Calculated properties

LDA run on B2 CsBr finished: compression modulus = 21 GPa [expt.: bulk modulus = 15.6 GPa (adiabatic)]
r²SCAN run on zinc-blende AlP [F-43m], at 0.5 GPa finished: hole effective mass (harmonic mean over directions) = 0.360 mₑ
r²SCAN run on CoNiSn2 [P4/mmm, #123] finished: compression modulus = 136 GPa
PBE run on B2 NiAl (remark: without LO-TO splitting) finished: highest optical phonon frequency at Γ = 290 cm^-1
CHGNet 0.3.0 (machine-learned potential) run on TiS [P4/nmm, #129] (remark: doubtful: it relaxed to a cell whose proportions differ from the given one's by over 8%) finished: compression modulus = 46 GPa
r²SCAN run on CuTlSe2 [I-42d] finished: heat of formation = -0.3 eV/atom [expt.: formation enthalpy = -97.91 kJ/mol (298 K, EMF with Cu4RbCl3I2 solid electrolyte)]
AM05 run on hexagonal close-packed Re finished: average volume per atom = 14 Å³ per atom [expt.: volume = 14.71 Å³/atom (diffraction)]
LAK run on AlTiCN [P3m1, #156] (remark: doubtful: it includes the strain energy of another functional's geometry) finished: heat of formation = -0.9 eV/atom
PBEsol run on cubic BAs [F-43m, #216], at 12 GPa finished: Poisson's ratio (Voigt–Reuss–Hill average) = 0.196, polycrystalline longitudinal sound velocity = 8.168 km/s, polycrystalline transverse sound velocity = 5.022 km/s, elastic Debye temperature θD = 709.2 K [expt.: BAs (F-43m) at ambient pressure: Debye temperature = 668 K (single crystal, calorimetric, low-temperature heat capacity); BAs (cubic, F-43m) at ambient pressure: Poisson's ratio = 0.22]
GW (G₀W₀@PBE) run on CaMg2Sb2 [P-3m1, #164] finished: calculated direct band gap = 2.013 eV
r²SCAN run on HfNbC2 [P-3m1, #164] finished: lowest zone-center optical phonon frequency (negative if imaginary) = 50.71 cm^-1
rev-vdW-DF2 run on Zr2CN [R-3m, #166] finished: heat of formation = -1.6 eV/atom
LDA run on 2H-SnS2 [P-3m1], -0.5% biaxial strain in the (0001) plane finished: average volume per atom = 21 Å³ per atom
PBEsol run on Ta3Al [P6_3/mmc, #194] finished: electronic density of states near the Fermi level (within about 0.2 eV) = 1.310 states/eV per atom
GLLB-SC run on chalcopyrite-type NaPN2 finished: calculated bandgap = 7.7 eV
WC run on LiAlGeO4 [I-4, #82] finished: heat of formation = -2.3 eV/atom
AM05 run on Pt2Ga3 [P-3m1, #164], cell parameters taken from Ni2Ga3 finished: calculated bandgap = 0.0 eV
revPBE run on wurtzite ZnS finished: calculated direct band gap = 2.389 eV [expt.: band gap = 3.91 eV (2H, 2 K, gap at Gamma)]
PBEsol run on CaBe2P2 [P-3m1] finished: lowest zone-center optical phonon frequency (negative if imaginary) = 139.7 cm^-1, orientation-averaged phonon thermal conductivity at room temperature = 23.90 W/m-K, lattice thermal conductivity perpendicular to the c axis at room temperature = 27.60 W/m-K, lattice contribution to the c-axis thermal conductivity at room temperature = 16.51 W/m-K, isotropic average of the lattice thermal conductivity tensor at room temperature in the absence of isotopic disorder = 24.59 W/m-K
PBE run on rocksalt RbI finished: average volume per atom = 53 Å³ per atom [expt.: volume = 49.21 Å³/atom (diffraction)]
PBEsol run on ZrNbSi [P3m1, #156] (remark: without LO-TO splitting) finished: highest optical phonon frequency at Γ = 405 cm^-1
PBEsol run on chalcopyrite ZnGeP2 finished: heat of formation = -0.2 eV/atom [expt.: formation enthalpy = -96.7 kJ/mol]
PBEsol run on Zn2STe [P3m1, #156] finished: elastic modulus C33 = 121.1 GPa, elastic modulus C44 = 21.67 GPa, Poisson's ratio (Voigt–Reuss–Hill average) = 0.308, polycrystalline longitudinal sound velocity = 4.323 km/s, polycrystalline transverse sound velocity = 2.277 km/s, elastic Debye temperature θD = 264.9 K
LDA run on Mo2SbP [P-6m2, #187] finished: average volume per atom = 16 Å³ per atom
PET-MAD-S 1.6 (machine-learned potential) run on GaB2P3 [I-4m2, #119] finished: heat of formation = -0.3 eV/atom
PBEsol run on AlAs, uniaxial [110] strain of -3.6% (remark: without LO-TO splitting) finished: highest optical phonon frequency at Γ = 364 cm^-1 [expt.: unstrained AlAs (zinc blende, F-43m): highest zone-centre phonon = 363 cm⁻¹ (Raman)]
PBEsol run on WCo2Ag [P4/mmm, #123] finished: lowest zone-center optical phonon frequency (negative if imaginary) = 63.63 cm^-1
LDA run on AlB2-type LuB2 finished: lowest zone-center optical phonon frequency (negative if imaginary) = 370.1 cm^-1
PBEsol run on Nowotny–Juza LiCdN finished: calculated density = 5.923 g/cm3, average distance from each atom to its closest neighbor = 2.299 Å, unit cell dimension a = 5.308 Å, mean distance d_avg of the 4 nearest atoms from the Cd site = 2.299 Å
PBEsol run on GaBAs2 [P-4m2, #115] finished: calculated density = 5.318 g/cm3, average distance from each atom to its closest neighbor = 2.214 Å, mean Ga–neighbor distance (4 nearest neighbors) = 2.401 Å, mean B–neighbor distance (4 nearest neighbors) = 2.151 Å
PET-OMat-S (machine-learned potential) run on In2GaAsSb2 [I-4m2, #119] finished: heat of formation = -0.1 eV/atom
PET-OMAD-S (machine-learned potential) run on CdZnSSe [P3m1, #156] finished: Hill shear modulus = 21.41 GPa, E_Hill = 57.33 GPa, elastic modulus C11 = 84.32 GPa, elastic modulus C12 = 45.12 GPa, elastic modulus C13 = 41.13 GPa, elastic modulus C33 = 113.6 GPa